Q: What does DFT-LDA give for Cd2HgS2Te (space group I-4m2, tetragonal)?
A: The bulk modulus K is 57 GPa.

Task: estimate the hybrid DFT (HSE06) result for HfCu2In (space group Fm-3m, cubic).
Answer: calculated Eg 0.00 eV

Q: What does DFT (PBEsol) give for CV2 (space group P-3m1, trigonal) (uniaxial strain ∥ [0001]: +2%)?
A: The electronic DOS in a window of about ±0.2 eV centered on the Fermi energy is 0.504 states/eV per atom, the average band velocity magnitude at EF is 2.074 10⁵ m/s, the strain energy Es is 5.419 meV atom⁻¹ and the uniaxial stress (tension positive) is 8.267 GPa.

Task: estimate the DFT (r2SCAN) result for Cu3BiS2Te2 (space group Cmm2, orthorhombic).
Answer: volume 23.8 Å³ per atom

Q: What does PET-MAD-S 1.6 (machine-learned potential) give for Hf4AgGaN2 (space group P-6m2)?
A: The C44 is 50.37 GPa, the Poisson's ratio (Voigt–Reuss–Hill average) is 0.299, the longitudinal wave velocity of the polycrystalline aggregate is 4.424 km s⁻¹, the transverse sound velocity vt of the polycrystalline aggregate is 2.370 km s⁻¹ and the θD from the mean sound velocity is 314.4 K.

Q: What does OFR2 give for Co2Pt2CuAl (space group P4mm)?
A: The formation energy per atom is -0.19 eV/atom.

Task: estimate the DFT (PBEsol) result for CaYPtGa (space group Amm2).
Answer: Poisson's ratio (Voigt–Reuss–Hill average) 0.355, longitudinal wave velocity of the polycrystalline aggregate 3.661 km s⁻¹, transverse sound velocity vt of the polycrystalline aggregate 1.736 km s⁻¹ and θD from the mean sound velocity 204.8 K

Q: What does DFT (r2SCAN) give for W2ZnSi3 (space group P4mm, tetragonal)?
A: The crystallographic density Dx is 10.35 g/cm³, the mean distance to the closest neighbouring atom is 2.592 Å, the cell length a is 3.194 Å, the c lattice constant is 8.137 Å and the mean bond length between the Zn site and its 10 nearest neighbours is 2.684 Å.

Task: estimate the DFT (r2SCAN) result for ZrAgGa (space group F-43m, cubic) (remark: doubtful: the gap is so narrow that the bands may be inverted).
Answer: electron effective mass m* 0.13 mₑ

Q: What does rVV10 give for Mo2VRh (space group P4/mmm, tetragonal)?
A: The volume is 15.1 Å³ per atom.

Task: estimate the DFT (PBEsol) result for AlIn3AsSb3 (space group Cm, monoclinic).
Answer: volume 31.4 Å³ per atom

Q: What does PET-OMat-S (machine-learned potential) give for GaB2NAs2 (space group P3m1, trigonal)?
A: The volume is 13.4 Å³ per atom.

Task: estimate the DFT (PBEsol) result for CsRbGeBr4 (space group I4mm, tetragonal) (ε_biax = +2% in the (110) plane, all other strains zero) (remark: doubtful).
Answer: orientationally averaged electronic relative permittivity εr,∞ 5.005 and n∞ (orientational average) 2.237

Q: What does r2SCAN+D3(BJ) give for RbNa2SbO4 (space group I-42m, tetragonal) (biaxial ε∥ = +3%, (001) plane)?
A: The strain energy Es is 9.037 meV atom⁻¹ and the ⟨σ∥⟩ (tension positive) is 2.835 GPa.

Task: estimate the hybrid DFT (HSE06) result for CsPbI3 (space group I4/mcm, tetragonal).
Answer: calculated minimum direct band gap 2.070 eV

As measured, unstrained PbO (α-PbO litharge, tetragonal, P4/nmm) has a band gap of 1.92 eV.
Task: estimate the hybrid DFT (HSE06) result for PbO (space group P2_13, cubic) (lattice fixed to that of SnO).
Answer: calculated Eg 2.94 eV

Experimentally, MgSiAs2 (I-42d) has a band gap of 1.83 eV.
Task: estimate the DFT (PBEsol) result for chalcopyrite MgSiAs2 (space group I-42d).
Answer: calculated Eg 1.06 eV

Task: estimate the DFT (PBEsol) result for MgRuGa (space group Pmmm, orthorhombic) (biaxial ε∥ = +2.4%, (100) plane).
Answer: volume 18.4 Å³ per atom

Q: What does PET-OMat-S (machine-learned potential) give for GaAlPN (space group P3m1, trigonal)?
A: The volume is 15.9 Å³ per atom.

Task: estimate the rev-vdW-DF2 result for Pd3IrGeSi3 (space group R3).
Answer: volume 14.5 Å³ per atom

Task: estimate the DFT (PBEsol) result for Na2MgSnSe4 (space group I-4, tetragonal).
Answer: C44 11.12 GPa

Q: What does MN15-L give for Y3Au2Si (space group P4/mmm) (on the lattice of Y3Au2Ga)?
A: The electronic DOS in a window of about ±0.2 eV centered on the Fermi energy is 0.796 states/eV per atom.

Q: What does DFT (PBEsol) give for Sc3S2 (space group R-3m, rhombohedral) (+4.5% shear, axes [11-20] and [0001])?
A: The electronic DOS in a window of about ±0.2 eV centered on the Fermi energy is 0.942 states/eV per atom, the strain energy Es is 6.166 meV atom⁻¹ and the τ_shear is 2.269 GPa.

Q: What does PET-OMat-S (machine-learned potential) give for Zr3W2 (space group I4/mmm, tetragonal)?
A: The formation energy per atom is 0.19 eV/atom.